First-principles data

compound & symmetry & system & theory & remark & V/N [Å3/atom] & measured \\
\hline
theta-MnN & I4/mmm & - & DFT (PBEsol) & - & 8.5 & - \\
SrZnO2 & Pnma & - & SevenNet-0 (machine-learned potential) & - & 14.3 & volume = 13.90 Å³/atom (diffraction) \\
Ta2V2GeSi & P4mm & - & DFT (PBEsol) & - & 14.6 & - \\
Ni$_{2}$C & P-62m & - & N12 & - & 8.2 & - \\
In$_{2}$GaAlP$_{4}$ & I-42m & - & DFT-LDA & - & 22.5 & - \\
BiScO$_{2}$S & P4mm & - & DFT (PBEsol) & - & 17.4 & - \\
AcAgOSe & P4/nmm & +1.5% biaxial strain parallel to (110) & DFT-LDA & - & 20.2 & - \\
BaCN$_{2}$ & C2/m & - & DFT-LDA & - & 19.4 & - \\
InNbO$_{3}$ & P4mm & - & DFT (PBEsol) & doubtful: it relaxed to a cell whose proportions differ from the given one's by over 8% & 15.1 & - \\
Cs$_{2}$TlInBr$_{4}$ & P2/m & - & DFT-LDA & - & 37.8 & - \\
YPd$_{2}$Al & P6$_{3}$/mmc & P = 9 GPa & DFT (r2SCAN) & - & 17.5 & - \\
Zn$_{2}$STe & P3m1 & uniaxial strain ε = +3% along [11-20] & MACE-MPA-0 (machine-learned potential) & - & 25.2 & - \\
Li6SbAs & P-3m1 & 2 + 2 superlattice & PBEsol+D3 & - & 17.0 & - \\
CrCo$_{8}$ & I4/mmm & - & PET-OMat-S (machine-learned potential) & - & 10.9 & - \\
CdSiSb2 & I-42d & - & PET-OMat-S (machine-learned potential) & - & 31.3 & - \\
Gd$_{3}$Sc$_{3}$TeO$_{12}$ & R3 & - & HISS & - & 12.6 & - \\
Si$_{3}$Se$_{4}$ & Pbam & - & PET-MAD-S 1.6 (machine-learned potential) & - & 22.3 & - \\
TiMoGe2Si2 & Amm2 & +1% uniaxial strain along [001] & DFT (PBEsol) & - & 14.4 & - \\
In$_{2}$GaAlN$_{4}$ & P-42m & -1% biaxial strain parallel to (001) & DFT (r2SCAN) & - & 13.0 & - \\
CrRh$_{2}$Sn & I4/mmm & - & DFT (PBEsol) & - & 14.7 & - \\
Nd2Ni2Ga & Immm & - & DFT (PBEsol) & - & 18.5 & - \\
Mg$_{3}$ZnO$_{4}$ & P-6m2 & - & revTPSS & - & 11.2 & - \\
YCuSnSeS$_{2}$ & Cc & - & DFT (r2SCAN) & - & 22.7 & - \\
HfGe & Pnma & - & DFT (PBEsol) & - & 17.8 & - \\